Q: What does r2SCAN give for NaAg3HfS4 (space group P-43m) (+2.25% shear strain between [001] and [110])?
A: The mean distance to the nearest neighbour is 2.519 Å, the shortest distance from S to its first shell of neighbours is 2.415 Å and the longest distance from S to its first shell of neighbours is 2.882 Å.

Task: estimate the PBEsol result for Ba4MgTe5 (space group I4/mmm).
Answer: mean electron effective mass 0.38 electron masses

Q: What does PBEsol give for Co2NiIn3 (space group C2/m)?
A: The elastic Debye temperature is 281.9 K.

Task: estimate the PET-OMat-S (machine-learned potential) result for WNi3In2 (space group P4/mmm).
Answer: volume 14.7 Å³ per atom

Q: What does GW (G0W0@r2SCAN) give for Zn2GeSiN4 (space group I-42m) (-1% uniaxial strain along [001])?
A: The calculated band gap is 3.40 eV.

Q: What does r2SCAN+rVV10 give for Sn3SSe2Te3 (space group P3m1) (remark: doubtful: it relaxed to a cell whose proportions differ from the given one's by over 8%)?
A: The density of states within about 0.2 eV of the Fermi level is 0.194 states/eV per atom, the shear modulus (Hill average) is 14.13 GPa, the Young's modulus (Hill average) is 36.56 GPa, the elastic constant C11 is 79.11 GPa, the elastic constant C12 is 31.92 GPa and the elastic constant C13 is 15.74 GPa.

Q: What does HSE06 give for Na2CdSnSeS3 (space group P1)?
A: The calculated band gap is 2.84 eV.

Q: What does LDA give for CaAg2TiS4 (space group I-4)?
A: The calculated band gap is 1.20 eV.

Q: What does r2SCAN give for 33R-SiC (space group R3m) (-0.5% biaxial strain in the (11-20) plane)?
A: The volume is 10.2 Å³ per atom.
As measured, unstrained SiC (P3m1) has a volume of 10.35 Å³/atom (diffraction).

Task: estimate the PBEsol result for YGaO3 (space group Pcca).
Answer: lowest optical phonon at the zone centre (negative if imaginary) -37.57 cm⁻¹, mean electronic relative permittivity 4.230 and long-wavelength refractive index (mean over directions) 2.057

Q: What does PET-OMat-S (machine-learned potential) give for Ti6Nb2VZn3 (space group Cmmm) (+1.2% biaxial strain in the (001) plane)?
A: The energy relative to the unstrained cell is 0.969 meV/atom and the mean in-plane stress, positive in tension is 0.784 GPa.

Q: What does MACE-MPA-0 (machine-learned potential) give for anti-Ruddlesden-Popper Sr4Sb2O (space group I4/mmm)?
A: The elastic constant C44 is 22.06 GPa, the Poisson's ratio (Hill average) is 0.234, the longitudinal speed of sound in a polycrystal is 4.049 km/s, the transverse speed of sound in a polycrystal is 2.386 km/s and the elastic Debye temperature is 250.7 K.